Formula & Symmetry & Case & Theory & Remark & Result & measured \\
\hline
Zn$_6$SSe$_2$Te$_3$ & No. 156 & - & Stillinger-Weber (force field) & - & Voigt–Reuss–Hill shear modulus 33.65 GPa; modulus of elasticity (Hill average) 88.97 GPa; elastic constant C$_{11}$ 147.6 GPa; elastic constant C$_{12}$ 69.78 GPa; elastic constant C$_{13}$ 51.65 GPa; elastic constant C$_{33}$ 117.4 GPa & - \\
SrPbNb$_2$O$_6$ & No. 123 & - & MACE-MPA-0 (machine-learned potential) & - & Voigt–Reuss–Hill shear modulus 57.11 GPa; modulus of elasticity (Hill average) 154.3 GPa; elastic constant C$_{11}$ 306.1 GPa; elastic constant C$_{12}$ 108.9 GPa; elastic constant C$_{13}$ 110.4 GPa; elastic constant C$_{33}$ 280.5 GPa & - \\
WTiIr2Co4 & Amm2 & - & PET-OMat-S (machine-learned potential) & - & Voigt–Reuss–Hill shear modulus 132.8 GPa; modulus of elasticity (Hill average) 338.0 GPa; Poisson's ratio ν$_H$ in the Hill approximation 0.272; longitudinal acoustic velocity (polycrystalline average) 5.524 km/s; polycrystalline shear wave velocity 3.090 km/s; Debye temperature (elastic) 438.8 K & - \\
Sc3NO3 & R-3m & - & MACE-MPA-0 (machine-learned potential) & - & Voigt–Reuss–Hill shear modulus 59.12 GPa; modulus of elasticity (Hill average) 157.4 GPa; elastic constant C$_{11}$ 233.7 GPa; elastic constant C$_{12}$ 126.2 GPa; elastic constant C$_{13}$ 105.1 GPa; elastic constant C$_{33}$ 258.6 GPa & - \\
4H-Ge & - & - & DFT (PBE) & - & Voigt–Reuss–Hill shear modulus 42.24 GPa; modulus of elasticity (Hill average) 102.7 GPa; elastic constant C$_{11}$ 119.1 GPa; elastic constant C$_{12}$ 28.97 GPa; elastic constant C$_{13}$ 28.46 GPa; elastic constant C$_{33}$ 133.2 GPa & Ge (Fd-3m): shear modulus = 56.4 GPa (treated as isotropic solid), Young's modulus = 133 GPa (single crystal, 298 K, whisker, along its axis) \\
V$_2$SiN & No. 123 & - & PET-OMat-S (machine-learned potential) & not the ground state & Voigt–Reuss–Hill shear modulus 67.79 GPa; modulus of elasticity (Hill average) 181.1 GPa; elastic constant C$_{11}$ 296.4 GPa; elastic constant C$_{12}$ 208.7 GPa; elastic constant C$_{13}$ 70.65 GPa; elastic constant C$_{33}$ 366.2 GPa & - \\
Hf$_2$TiCN$_2$ & No. 156 & - & PET-OMAD-S (machine-learned potential) & - & Voigt–Reuss–Hill shear modulus 168.2 GPa; modulus of elasticity (Hill average) 410.1 GPa; elastic constant C$_{11}$ 453.4 GPa; elastic constant C$_{12}$ 125.0 GPa; elastic constant C$_{13}$ 150.6 GPa; elastic constant C$_{33}$ 430.2 GPa & - \\
Ti$_4$VCN$_4$ & No. 71 & - & GFN1-xTB (tight binding) & - & Voigt–Reuss–Hill shear modulus 113.3 GPa; modulus of elasticity (Hill average) 295.3 GPa; Poisson's ratio ν$_H$ in the Hill approximation 0.303; longitudinal acoustic velocity (polycrystalline average) 8.235 km/s; polycrystalline shear wave velocity 4.381 km/s; Debye temperature (elastic) 707.8 K & - \\
ordered W$_{0.5}$Mo$_{0.5}$Te$_2$ & No. 187 & - & DFT-LDA & - & Voigt–Reuss–Hill shear modulus 37.22 GPa; modulus of elasticity (Hill average) 87.53 GPa; elastic constant C$_{11}$ 143.8 GPa; elastic constant C$_{12}$ 30.73 GPa; elastic constant C$_{13}$ 13.98 GPa & - \\
ZrWTe$_4$ & No. 7 & - & PET-MAD-S 1.6 (machine-learned potential) & - & Voigt–Reuss–Hill shear modulus 20.94 GPa; modulus of elasticity (Hill average) 57.23 GPa; Poisson's ratio ν$_H$ in the Hill approximation 0.367; longitudinal acoustic velocity (polycrystalline average) 3.574 km/s; polycrystalline shear wave velocity 1.639 km/s; Debye temperature (elastic) 181.3 K & - \\
TaMnRhAl & No. 216 & - & PET-OMat-S (machine-learned potential) & - & Voigt–Reuss–Hill shear modulus 117.7 GPa; modulus of elasticity (Hill average) 297.6 GPa; elastic constant C$_{11}$ 373.9 GPa; elastic constant C$_{12}$ 127.8 GPa; elastic constant C$_{44}$ 114.3 GPa; Poisson's ratio ν$_H$ in the Hill approximation 0.264 & - \\
CsPbCl$_3$ & No. 221 & on the lattice of CsHgCl3 & SCAN & - & Voigt–Reuss–Hill shear modulus 16.11 GPa; modulus of elasticity (Hill average) 44.29 GPa; elastic constant C$_{11}$ 134.6 GPa; elastic constant C$_{12}$ 21.04 GPa; elastic constant C$_{44}$ 4.35 GPa & unstrained CsPbCl3 (Pm-3m): C44 = 5.04 GPa (by ultrasound); unstrained CsPbCl3 (cubic perovskite, Pm-3m): shear modulus = 5.67 GPa (323 K, Hill average of single-crystal constants, pulse ultrasonic elastic constants) \\